First-principles data

body-centered cubic tin; DFT (r2SCAN); volume: 26.8 Å3/atom; vs measured: Sn (I41/amd): volume 27.05 Å³/atom (diffraction)
PdZnAs (space group P-62m); DFT (r2SCAN); volume: 16.2 Å3/atom
Nb3Ni20B6 (space group Fm-3m); DFT (r2SCAN); volume: 10.0 Å3/atom
CuAlSi2O6 (space group C2/c); DFT (r2SCAN); volume: 10.0 Å3/atom
monoclinic copper(II) nitrate (space group C2/c, No. 15); DFT (r2SCAN); volume: 14.8 Å3/atom; vs measured: Cu(NO3)2 (Pmn21): volume 12.92 Å³/atom (diffraction)
Rb2Ag2SiTe4 (space group P2/c); r2SCAN+rVV10; volume: 32.6 Å3/atom
monoclinic Cs3Mn5O12 (space group Pm, No. 6); r2SCAN+U; volume: 19.3 Å3/atom
orthorhombic Ca2VSbO6 (space group Cmc2_1, No. 36); DFT (r2SCAN); volume: 14.8 Å3/atom
hexagonal Ti3Rh2Cd3 (space group P-62m, No. 189); DFT (r2SCAN); volume: 17.2 Å3/atom
YZnPO (space group R-3m); DFT-PBE; volume: 16.7 Å3/atom
tetragonal SrC2 (space group I4/mmm); DFT (r2SCAN); volume: 19.1 Å3/atom; vs measured: volume 19.09 Å³/atom (diffraction)
monoclinic CsNi(SeH)Se (space group P2_1/m, No. 11); DFT (r2SCAN); volume: 27.3 Å3/atom
monoclinic CdB2S6 (space group P2_1/c, No. 14); DFT-PBE; volume: 20.1 Å3/atom
tetragonal LaMnSb2 (space group P4/nmm, No. 129); r2SCAN+rVV10; volume: 26.4 Å3/atom
tetragonal Hf5CoSi4 (space group P4/mnc, No. 128); DFT (r2SCAN); volume: 17.0 Å3/atom
monoclinic MoMn2FeB4 (space group Pm, No. 6); DFT (r2SCAN); volume: 9.0 Å3/atom
rhombohedral LaLuSe2 (space group R-3m, No. 166); DFT (r2SCAN); volume: 25.1 Å3/atom
NaLiPb2F6 (space group R3); r2SCAN+rVV10; volume: 13.6 Å3/atom
hexagonal Hf2Re3Fe (space group P6_3/mmc, No. 194); DFT (r2SCAN); volume: 16.5 Å3/atom
monoclinic FeTa2VO8 (space group P2, No. 3); r2SCAN+U; volume: 10.9 Å3/atom
monoclinic Ni4SiSe2 (space group P2_1/m, No. 11); r2SCAN+rVV10; volume: 14.6 Å3/atom
Eu2O2Te (space group I4/mmm); DFT (r2SCAN); volume: 21.2 Å3/atom; vs measured: volume 19.88 Å³/atom (diffraction)
rhombohedral AgBi2SbO6 (space group R3, No. 146); r2SCAN+rVV10; volume: 14.3 Å3/atom
tetragonal LiTl2AgTe4 (space group I-42m, No. 121); HSEsol; volume: 30.1 Å3/atom
triclinic lithium indium chloride (space group P1, No. 1); r2SCAN+rVV10; volume: 19.8 Å3/atom
tetragonal Pt6Ge (space group P4/mmm, No. 123), spin polarisation off; DFT (r2SCAN); volume: 15.9 Å3/atom
monoclinic Lu4YAc3O12 (space group Pm, No. 6); DFT (r2SCAN); volume: 14.9 Å3/atom
monoclinic Li3Cr2O5 (space group C2, No. 5); DFT (r2SCAN); volume: 8.4 Å3/atom
orthorhombic Y2ScPt3 (space group Pnma, No. 62); DFT (r2SCAN); volume: 20.9 Å3/atom
KMnFeO4 (space group P21/m); r2SCAN+U; volume: 13.5 Å3/atom
tetragonal La3Mn2As2F7 (space group P4mm, No. 99); r2SCAN+U; volume: 20.2 Å3/atom
Li2FeO3 (space group C2/m); DFT (r2SCAN); volume: 8.4 Å3/atom